First-principles data

GeBi2Sb2Se7 (space group P3m1); HSE06@PBE (remark: doubtful: the step to a band edge, which was taken from another method's bands, may not hold here); computed VBM–CBM gap: 0.3 eV
CdSnGe2O7 (space group C2), -1.6% biaxial strain in the (001) plane; HSE06@PBE; computed VBM–CBM gap: 3.7 eV
CrCo2Al (space group Fm-3m), +1.5% biaxial strain in the (111) plane; r2SCAN; computed VBM–CBM gap: 0.0 eV [measured: unstrained CrCo2Al (L2_1, Fm-3m): band gap = 0 eV (metallic, no gap)]
HfTiS2Se2 (space group C2, monoclinic), lattice parameters set to HfSnS2Se2 values; HSEsol; computed VBM–CBM gap: 2.1 eV
Na2MgPbO4 (space group I-4m2, tetragonal), P = 3 GPa; HSE03; computed VBM–CBM gap: 2.2 eV
Li2Sr6SbAsO12 (space group R-3), +1.6% biaxial strain in the (11-20) plane; HSE06@PBE; computed VBM–CBM gap: 4.7 eV
GeTe2 (space group P42/mnm, tetragonal); WC; computed VBM–CBM gap: 0.0 eV [measured: GeTe2 (phase not stated): optical gap = 0.84 eV (film, annealed at 60 °C, partly crystallised, Tauc plot)]
CuO (space group P42/mmc, tetragonal), +1.6% (001) biaxial strain, out-of-plane dimension fixed; PBE+D3; computed VBM–CBM gap: 0.0 eV
SrTiO3 (space group P4/mbm, tetragonal); r²SCAN0; computed VBM–CBM gap: 4.4 eV [measured: SrTiO3 (cubic perovskite, Pm-3m): band gap = 3.3 eV (indirect, approximate)]
YScSi2O7 (space group C2), +2% uniaxial strain along [100], other dimensions held; HSE06; computed VBM–CBM gap: 6.6 eV
Ca2LaTaO6 (space group Pmm2, orthorhombic); LAK; computed VBM–CBM gap: 2.5 eV
Cs3NbO8 (space group I-42m, tetragonal), lattice parameters set to Rb3NbO8 values; r2SCAN; computed VBM–CBM gap: 3.5 eV
MgCd2GeO4 (space group Amm2, orthorhombic); LDA; computed VBM–CBM gap: 0.2 eV
ScAlO3 (space group I4/mcm, tetragonal); PBEsol; computed VBM–CBM gap: 2.8 eV
Ti2GaSeS2 (space group C2, monoclinic); PBE; computed VBM–CBM gap: 0.0 eV
Cu3BiS3 (space group P212121, orthorhombic); r2SCAN; computed VBM–CBM gap: 0.8 eV [measured: optical gap = 1.4 eV (direct forbidden Tauc fit, optical absorption)]
SnTe, 2D sheet, in-plane uniaxial ε = -0.75%, ⊥ shortest lattice translation; GLLB-SC (remark: doubtful: the k-points may have missed a band edge, or a crossing of bands); computed VBM–CBM gap: 1.0 eV
LiAgO (space group R3m); HSEsol; computed VBM–CBM gap: 0.0 eV
Lu2GaInO6 (space group P-6m2, hexagonal); PBEsol; computed VBM–CBM gap: 2.1 eV
MoVS4, 2D sheet; PBEsol; computed VBM–CBM gap: 0.0 eV
Li2CdSiO4 (space group C2221), +1.5% uniaxial strain along [001]; HSE06@PBE; computed VBM–CBM gap: 4.4 eV
Na6Cl5Br (space group Cmmm), -1.5% biaxial strain in the (010) plane, other dimensions held; PBE; computed VBM–CBM gap: 4.9 eV
NaYbS2 (space group R-3m, rhombohedral), +2% [0001] uniaxial strain, lateral dimensions fixed; HSE06 (remark: 4f levels left out); computed VBM–CBM gap: 3.3 eV [measured: unstrained NaYbS2 (R-3m): band gap = 2.7 eV (optical absorption)]
HfO2 (space group P42/nmc), +3% shear strain between [100] and [001]; AM05; computed VBM–CBM gap: 4.7 eV [measured: HfO2 (phase not stated): band gap = 6.0 eV (gate oxide)]